DFT results

Np3Ir3Ga8 [C2/m, monoclinic] by r²SCAN => mass density 12.01 g/cm³, signed distance to the hull of all other phases (positive above) 5 meV per atom, cohesion energy 4.72 eV atom⁻¹, electronic DOS g(E_F) 0.35 per eV per atom
NaClO4·H2O [Pna21, orthorhombic] by r²SCAN+rVV10 => average volume per atom 11.9 Å^3/atom; vs experiment: NaH2ClO5 (C2/c): volume 12.36 Å³/atom (diffraction)
I3Cl [P-1] by r²SCAN+D4 => formation energy per atom -0.10 eV atom⁻¹
Ruddlesden-Popper Ba2ZrS4 by r²SCAN => net magnetization 0.00 μB/atom
beta-B2O3 [Cmc21, orthorhombic] by r²SCAN => mass density 3.10 g/cm³, signed distance to the hull of all other phases (positive above) 11 meV per atom, cohesion energy 6.71 eV atom⁻¹; vs experiment: density 3.11 g/cm³ (B2O3-II); B2O3 (phase not stated): cohesive energy 754.43 kcal/mol (single crystal, atomization enthalpy at 298.15 K)
Cu4NiO5 [Imm2, orthorhombic] by r²SCAN => net magnetization 0.00 μB/atom
KAuO2 [Immm, orthorhombic] by r²SCAN+rVV10 => modulus of elasticity in shear 16 GPa, modulus of elasticity in tension 43 GPa
CdCN2 [R3m, rhombohedral] by r²SCAN+rVV10 (remark: the crystal is unstable) => energy liberated on incorporation of O2 5.08 eV per molecule
CaTiF6 [Fm-3m] by r²SCAN+U => average volume per atom 17.5 Å^3/atom; vs experiment: CaTiF6 (R-3m): volume 16.99 Å³/atom (diffraction)
Sc4Os7As6 [Im-3m] by r²SCAN => net magnetization 0.00 μB/atom
Hg9O8F2 [P-1, triclinic] by r²SCAN+D4 => calculated minimum vertical gap between the valence and conduction bands 1.56 eV
KAcPoTe [P-6m2, hexagonal] by HSE06 => calculated band gap 2.24 eV
BaThCl6 [P-6, hexagonal] by r²SCAN+rVV10 => average volume per atom 28.3 Å^3/atom
NaMn2AsO6 [R3] by r²SCAN => average volume per atom 10.4 Å^3/atom
CaMnCoGe2 [P4/mmm, tetragonal] by PBE => average volume per atom 16.9 Å^3/atom
NaMnO2 [I41/a, tetragonal] by PBE => net magnetization 0.00 μB/atom
BaLa2PdO5 [P4/mbm, tetragonal] by PBE => formation energy per atom -2.63 eV atom⁻¹
KAu4Ga4 [I422] by r²SCAN => net magnetization 0.00 μB/atom
Na2Yb2Bi2F [I4/mmm, tetragonal] by r²SCAN => mass density 6.96 g/cm³, signed distance to the hull of all other phases (positive above) 76 meV per atom, cohesion energy 3.05 eV atom⁻¹, electronic DOS g(E_F) 0.97 per eV per atom
MnB2O4 [Pc, monoclinic], double counting: following, kelvin: 600 by PBEsol+DMFT at 600 K, paramagnetic => paramagnetic bandgap E_g calculated with DMFT 6.1 eV, largest persistent on-site moment along one axis in the paramagnetic DMFT solution 4.9 μB, largest equal-time local moment along one axis in DMFT 4.88 μB
TlGaCr2O8 [C2/m, monoclinic] by HSE06 => calculated band gap 3.38 eV
Co3V3O8 [Imm2, orthorhombic] by r²SCAN => maximum magnetic moment on an individual atom 2.53 μB, magnetization 0.32 T, unsigned degree of spin polarisation at E_F 100 %, energy gain of the FM state over the most stable alternative spin configuration -61 meV per magnetic atom
orthorhombic ZnSb [Pbca, orthorhombic] by HSE06 => calculated minimum vertical gap between the valence and conduction bands 0.95 eV
Na2Nb3B12 [R-3m, rhombohedral] by PBE => net magnetization 0.00 μB/atom